DFT results

compound, symmetry, case, method, remark, result, experiment
HZO, P4/mmm, external pressure of 4 GPa, GGA-PBE, doubtful, direction-averaged hole mass mh (harmonic mean) 0.714 m_e, -
ZrN, P63/mmc, -, PW91, -, density of states within about 0.2 eV of the Fermi energy 0.278 states/eV per atom, -
siderite (ferrous carbonate), R3̄c, -, LDA, "doubtful: the run may have ended in a false, metastable or unconverged electronic or spin state", density of states within about 0.2 eV of the Fermi energy 1.060 states/eV per atom; spin polarization near the Fermi level -100 %, -
In₆AlP₅As₂, R3m, biaxially strained by +3% in the (0001) plane, GGA-PBEsol, doubtful: the gap is so narrow that the bands may be inverted, direction-averaged hole mass mh (harmonic mean) 0.730 m_e, -
Cs₂Mn₃ZrF₁₂, R3̄m, -, PBE+U, -, volume per atom 19 Å3/atom, -
tetragonal barium titanium oxide, -, -, r²SCAN0, -, calculated band gap 4.3 eV, "band gap = 3.26 eV (tetragonal, 298 K)"
FePt₂Ni₄, R3̄m, biaxially strained by -1.6% in the (0001) plane, GGA-PBE, -, magnetization M 0.9 μB per atom, -
YAg₂Al₃, P6/mmm, -, LDA, -, volume per atom 18 Å3/atom, -
Li₂ClBr, P3m1, biaxially strained by +2% in the (0001) plane, GGA-PBEsol, -, "min. optical phonon freq. at Γ (imag. as negative) 62.84 cm-1; orientationally averaged electronic relative permittivity εr,∞ 2.685", -
Cr₃MnSe₄, P2/m, +1.2% axial strain in the [100] direction, GGA-PBE, -, magnetization M 0.1 μB per atom, -
In₃Ga₂Sb₅, R3m, biaxially strained by +1.5% in the (0001) plane, MACE-MPA-0 (machine-learned potential), -, E_strain 4.184 meV/atom; mean in-plane stress (negative in compression) 1.300 GPa, -
CsKPtF₆, F4̄3m, "+3% strain along the [111] axis, no transverse cell relaxation", B3LYP, -, calculated min. direct gap 5.123 eV, -
calcio-olivine (C2S), -, -, r²SCAN, -, a 11.23 Å; unit-cell parameter b 6.766 Å; c 5.088 Å; calculated density 2.960 g/cm3; average nearest-neighbour interatomic distance 1.831 Å; shortest Ca–X distance (X any atom) 2.296 Å, "a = 11.211, b = 6.753, c = 5.074 Å (diffraction, on the paper's own axes), density = 2.965 g/cm³ (γ (calico-olivine), synchrotron powder diffraction)"
LiMn₈O₁₃, R3̄, -, r²SCAN, -, magnetization M 1.4 μB per atom, -
ZrSn₃S₈, R3̄m, -, r²SCAN, -, direction-averaged hole mass mh (harmonic mean) 0.914 m_e; shear modulus (VRH average) 27.11 GPa; aggregate Young's modulus Y (VRH) 67.21 GPa; elastic stiffness coefficient c11 86.43 GPa; elastic stiffness coefficient c12 25.27 GPa, -
V2HfMoSe8, Cmmm, -, GGA-PBEsol, -, magnetization M 0.2 μB per atom, -
Ag2NiSn, P4/nmm, +3% biaxial strain in the (110) plane, vdW-DF2, -, density of states within about 0.2 eV of the Fermi energy 0.493 states/eV per atom, -
CuBiTe₂, R3̄m, external pressure of 6 GPa, r²SCAN, -, a 4.101 Å; c 20.33 Å; calculated density 8.876 g/cm3; average nearest-neighbour interatomic distance 2.838 Å; shortest Bi–neighbor distance in the first coordination shell 3.087 Å; longest Bi bond length in the first coordination shell 3.087 Å, -
GeSi3O8, P3, -, LDA, -, direction-averaged hole mass mh (harmonic mean) 1.787 m_e, -
Sr₅Bi₃, P6₃/mcm, -, PET-OMAD-S (machine-learned potential), -, volume per atom 37 Å3/atom, -
Lu₂CdS₄ thiospinel, -, biaxially strained by +1.6% in the (001) plane, r²SCAN, -, calculated band gap 1.5 eV, "unstrained Lu2CdS4 (Fd-3m): band gap = 2.5 eV (powder, 300 K, optical)"
Pd₃Co₃Si₂, Pmmm, -, GGA-PBEsol, -, magnetization M 0.4 μB per atom, -
Y₆ScAlN₈, C2/m, -, SevenNet-l3i5 (machine-learned potential), without LO-TO splitting, highest optical phonon frequency at Γ 586 cm-1, -
lanthanum copper oxysulfide, P4/nmm, biaxially strained by +1% in the (001) plane, PET-OMAD-S (machine-learned potential), -, volume per atom 16 Å3/atom, unstrained LaCuOS (P4/nmm): volume = 17.00 Å³/atom (diffraction)